TM gives the ordered InAs₀.₅Sb₀.₅ (1 1 0) surface [Pmc2₁, no. 26] (3.9 Å thick film) a VBM depth below vacuum of 5.0 eV.
PBEsol+DMFT predicts that the (100) surface of beta-RbCrCl3 [C2/m] (12.0 Å film) (remark: not the ground state) has a highest long-lived on-site d-electron moment in the paramagnetic (PM) phase of 3.945 μB and a maximum equal-time d-shell moment of 3.996 μB.
HSE06 predicts that CaMgO6 [C2] has a theoretical density of 3.099 g cm⁻³, a mean nearest-neighbour distance of 1.626 angstrom, a mean Ca–neighbor distance (12 nearest neighbors) of 2.605 angstrom and a mean Mg–neighbor distance (12 nearest neighbors) of 2.473 angstrom.
vdW-DF3-opt2 predicts that Ir-site W (W_Ir) in A15 V₃Ir [Pm3̄n, no. 223] (substituted fraction x = 1/8) (remark: doubtful: it includes the strain energy of another functional's geometry) has an energy of substitution of 1.7 eV.
evGW0@r²SCAN gives a neutral Se-on-S antisite (Se_S) (site 2 of 3) in ordered MoS₁.₅Se₀.₅ [Pmc2₁, no. 26] (simulation box of 24 atoms) a theoretical maximum bandgap in the neighbourhood of the Fermi energy of 1.345 eV and a theoretical energy gap between occupied and unoccupied states of 1.345 eV. In the lab, MoS1.5Se0.5 (alloy, P63/mmc) shows an optical gap of 1.79 eV (1 layer, photoluminescence).
r²SCAN gives TiV₃ [Fm3̄m, no. 225] a lattice parameter along the a axis of 6.089 angstrom.
mTASK gives C substituting for N (site 4 of 7) in Hf4Zr2TiN7 [R3m] (4.76% C) a N(E) within ~0.4 eV of EF of 0.284 states/eV per atom.
PBEsol predicts that Ni substituting for Nb in WC-type NbN [P-6m2] (1 in 18) has a N(E) within ~0.4 eV of EF of 0.205 states/eV per atom.
PBEsol predicts that PdCu₄ [C2/m, no. 12] (remark: doubtful: it relaxed to a cell whose proportions differ from the given one's by over 8%) has an average volume per atom of 12 Å³ per atom. Experiment gives PdCu4 (P42/m) a volume of 12.44 Å³/atom (diffraction).
MS-B86bl predicts that a (0 1 0)-oriented surface of chromium diarsenide (CrAs₂) [Cmc2₁, no. 36] (17.0 Å thick film) has a WF of 4.8 eV.
r²SCAN gives Ni-site Ir (Ir_Ni) in L12 PtNi₃ (substituted fraction x = 1/24) a lattice parameter along the a axis of 3.639 angstrom, a mean dopant-site bond length (CN = 12) of 2.596 angstrom and a ΔV_atom/V_atom of 1.161 %.
r²SCAN gives the (001) surface of Co8Al [I4/mmm] (7.0 Å film) a WF of 4.4 eV.